Simulation summary

CAM-B3LYP run on Cs2P2MnSe6 [P21/c], arsenic atom occupying a selenium lattice site (site 2 of 3), 4.17% As substitution finished: calculated largest Eg near the Fermi energy = 3.902 eV, calculated E_LUMO − E_HOMO = 3.902 eV, total magnetic moment per cell = 19 Bohr magnetons, largest atomic spin magnetic moment = 4.495 Bohr magnetons; vs experiment: undoped Cs2P2MnSe6 (P21/c): band gap = 2.19 eV (powder, 295 K, diffuse reflectance)
HSE06 hybrid DFT run on hcp Ag [P63/mmc], Li substituting for Ag, 1 in 36 finished: substitution energy = -0.52 eV
HISS run on NbWS2Te2, neutral tungsten vacancy in a sheet, supercell size: 36 atoms finished: electronic density of states near the Fermi level (within about 0.4 eV) = 0.246 states/eV per atom
SevenNet-l3i5+D3(BJ) (machine-learned potential) run on TeP2O6F2 [P-3] finished: formation enthalpy = -1.98 eV/atom
r2SCAN+rVV10 run on Ni3Cu [I4/mmm], neutral Ni vacancy (site 3 of 3), 32-atom cell, Ni-rich (remark: doubtful: it includes the strain energy of another functional's geometry) finished: formation energy = 1.67 eV
r2SCAN meta-GGA run on Fe3Co2Pd [P4/mmm], (101) face, film thickness 10.4 Å finished: γ_surf = 2.38 J/m²
r2SCAN+SOC run on Ca2LaY [P4mm], (110) face, film thickness 10.5 Å (remark: doubtful: it includes the strain energy of another functional's geometry) finished: γ_surf = 0.66 J/m²
r2SCAN+SOC run on Sc3Ir2Ga3 [P31m], lutetium atom occupying a scandium lattice site, 1 of 9 replaced (remark: doubtful: it includes the strain energy of another functional's geometry) finished: substitution energy = 0.13 eV
r2SCAN meta-GGA run on V3Mo4 [I4/mmm], (100) face, film thickness 6.1 Å finished: work function = 3.96 eV
r2SCAN meta-GGA run on Pt8CuAg3 [P-4m2] (remark: doubtful: it includes the strain energy of another functional's geometry) finished: mixing energy relative to Pt2Ag and Pt2Cu in the Fd-3m structure = 2.969 meV atom⁻¹
r2SCAN+SOC run on La3IrIn3Sn2 [P31m], neutral La vacancy, 27-atom cell finished: electronic density of states near the Fermi level (within about 0.4 eV) = 0.357 states/eV per atom
r2SCAN+D3(BJ) run on Pd2CuAgBr12 [C2/m] finished: calculated band gap = 0.00 eV
r2SCAN+SOC run on Ti3TaC2N2 [R-3m], Zr substituting for Ta, 1 in 4 finished: substitution energy = -0.12 eV
r2SCAN+rVV10 run on ZrNi2Sn [P63/mmc], (10-10) face, film thickness 3.7 Å finished: work function = 3.69 eV
GGA-PBEsol run on Pt2NiGa [P4/mmm], aluminum atom occupying a gallium lattice site, 1 of 8 replaced finished: cell length a = 3.868 angstrom, length of lattice vector c = 3.613 angstrom, mean distance between the dopant and its 12 nearest neighbours = 2.667 angstrom, relative change in volume per atom = -0.074 %
MS0 run on stannite Cu2ZnGeS4 [I-42m], Nb substituting for Zn, 1 in 5 (remark: doubtful: it includes the strain energy of another functional's geometry) finished: substitution energy = 1.58 eV
r2SCAN+SOC run on TaNbMoP3 [Amm2] (remark: doubtful: it includes the strain energy of another functional's geometry) finished: formation enthalpy = -0.94 eV/atom
rSCAN run on Rb2Li2Zn2TeS3 [C2] finished: calculated band gap = 2.48 eV
GGA-PBEsol run on MgTe [F-43m], bromine atom occupying a tellurium lattice site, 1 of 27 replaced (remark: doubtful: the moment doesn't fit the electron count, so bands are partly filled on this k-mesh) finished: calculated largest Eg near the Fermi energy = 2.071 eV, calculated E_LUMO − E_HOMO = 0.000 eV; vs experiment: undoped MgTe (F-43m): band gap = 3.67 eV (2 K)
GGA-PBEsol run on RbSbF3Br [P-1], Ge substituting for Sb, 1 in 6 (remark: doubtful: the result may have an error that comes from the set-up or the analysis) finished: largest atomic spin magnetic moment = 0.171 Bohr magnetons
r2SCAN meta-GGA run on Au6AgIn3 [P21/m] finished: volume per atom = 20.2 Å³ per atom
GGA-PBEsol run on UCu2As2 [P-3m1] finished: volume per atom = 17.9 Å³ per atom
GGA-PBEsol run on Ba2LaRhO6 [Fm-3m] finished: magnetic moment per atom = 0.20 μB per atom
GGA-PBEsol run on PtNi3 [I4/mmm], (100) face, film thickness 3.6 Å finished: electronic density of states near the Fermi level (within about 0.2 eV) = 1.701 states/eV per atom, spin polarization ratio near the Fermi energy = -65.66 %, largest atomic spin magnetic moment = 0.840 Bohr magnetons